DFT results

Calculations on the (001) facet of Ge3 Sn4 [C2/m, #12] (d_slab = 18.4 Å) with optB88-vdW yield a workfunction of 4.21 eV.
Calculations on the (001) facet of orthorhombic nickel germanide (d_slab = 5.7 Å) with GGA-PBEsol yield a workfunction of 4.41 eV.
With r2SCAN+rVV10, we obtain for the (100) facet of Ge2 La1 Ni2 [I4/mmm, #139] (d_slab = 8.3 Å) a workfunction of 3.99 eV.
With GGA-PBEsol, we obtain for a thin film exposing the (110) face of Pt1 Si1 V1 (~8 Å thick, indexed on the ordered crystal's axes, outermost Si replaced by Zr) a workfunction of 3.81 eV.
Experimentally, MoSe2 (hexagonal monolayer, P63/mmc) has a work function of 4.35 eV (monolayer, film, 300 K, UPS). Calculations on a sheet of MoSe2 [P21/m] (2 layers) with r2SCAN+rVV10 (remark: doubtful: the result may have an error that comes from the set-up or the analysis) yield a workfunction of 5.34 eV.
Calculations on the (010) surface of HfTiSi2 [P21/m] (3.7 Å film) with GGA-PBEsol yield a workfunction of 4.21 eV.
Calculations on the (100) facet of epsilon-Cu3Sn [Pmmn, #59] (d_slab = 6.4 Å) with r²SCAN yield a workfunction of 4.65 eV.
With LDA, we obtain for the (100) surface of Ti2SiGe3 [C2] (6.5 Å film) a workfunction of 4.39 eV.
When ZrN (Fm-3m) is measured, the work function is 3.9 eV. Calculations on the (001) facet of B1 zirconium nitride (d_slab = 20.5 Å) with GGA-PBEsol yield a workfunction of 2.32 eV.
With GGA-PBE, we obtain for the (110) facet of Al8 Nb3 [C2/m, #12] (d_slab = 3.5 Å) a workfunction of 4.21 eV.
With GGA-PBEsol, we obtain for the (11-20) facet of WC-type zirconium monotelluride (d_slab = 11.4 Å) a workfunction of 3.72 eV.
Calculations on the (0001) facet of Nb2 Ru9 Ta1 [P-3m1, #164] (d_slab = 13.3 Å) with GGA-PBEsol yield a workfunction of 4.77 eV.
Measurements on NbC (Fm-3m) find a work function of 4.02 eV (298 K). With GGA-PBE, we obtain for the (110) surface of NbC [F-43m] (6.8 Å film) a workfunction of 3.91 eV.
With r²SCAN, we obtain for a thin film exposing the (001) face of Au2 Sc1 (ca. 13 Å thick) a workfunction of 4.77 eV.
When TiSi2 (Fddd) is measured, the work function is 3.95 eV. Calculations on the (001) surface of C54 TiSi2 [Fddd] (6.4 Å film) with GGA-PBEsol yield a workfunction of 3.83 eV.
Calculations on the (001) facet of NiH (nickel hydride) [Fm-3m, #225] (d_slab = 9.2 Å) with GGA-PBEsol yield a workfunction of 4.98 eV.
Calculations on the (100) facet of Cd2 S1 Se1 [P4/nmm, #129] (d_slab = 10.0 Å) with r²SCAN yield a workfunction of 4.68 eV.
With LDA, we obtain for a (100) film of CaPd2As2 (about 9 Å thick (on the ordered crystal's own axes)) a workfunction of 4.39 eV.
With rVV10, we obtain for an ultrathin sheet of Se4 Sn1 Ti1 [P2/m, #10] (4L) a workfunction of 5.83 eV.
Calculations on the (110) surface of Na2CdPb [F-43m] (5.3 Å film) with GGA-PBE yield a workfunction of 2.80 eV.
With r²SCAN, we obtain for the (100) surface of ZrHf3O8 [Cmmm] (3.4 Å film) a workfunction of 5.90 eV.
With LDA, we obtain for the (110) facet of Ge1 Ni2 Si1 [Pmm2, #25] (d_slab = 4.5 Å) a workfunction of 4.86 eV.
With PBE+D3(BJ), we obtain for an ultrathin sheet of Mo1 Nb1 S6 W1 [Cm, #8] (2L) a workfunction of 5.86 eV.
Calculations on the (100) facet of Fe1 Li1 P1 [P4/nmm, #129] (d_slab = 9.1 Å) with GGA-PBEsol (remark: doubtful) yield a workfunction of 4.29 eV.
Calculations on the (100) facet of Ta1 W1 [Cmmm, #65] (d_slab = 14.4 Å) with GGA-PBEsol yield a workfunction of 4.11 eV.
With SCAN, we obtain for the (100) surface of ZrSiSe [P4/nmm] (3.6 Å film) a workfunction of 4.74 eV.
With GGA-PBEsol, we obtain for the (100) facet of Ni1 Pt1 Si2 [Pmn2_1, #31] (d_slab = 5.2 Å) a workfunction of 4.77 eV.
With PBE+D3(BJ), we obtain for a sheet of NbSTe [R3m] (1 layer) (remark: doubtful) a workfunction of 5.17 eV.
With r²SCAN, we obtain for a thin film exposing the (100) face of Co1 Pd1 (roughly 8 Å in thickness, a {110} face of the cubic parent, outermost palladium substituted with iridium) a workfunction of 4.53 eV.
With LDA, we obtain for the (110) facet of Fe1 Mn1 V2 [P4/mmm, #123] (d_slab = 4.0 Å) (remark: doubtful) a workfunction of 4.53 eV.
Calculations on Bi substituting for Te in a sheet of MoSTe (1 in 12) with GGA-PBEsol (remark: doubtful) yield a workfunction of 5.74 eV.
Calculations on an ultrathin sheet of Mo1 S4 Ta1 [C2/m, #12] (1-layer slab) with rev-vdW-DF2 yield a workfunction of 6.13 eV.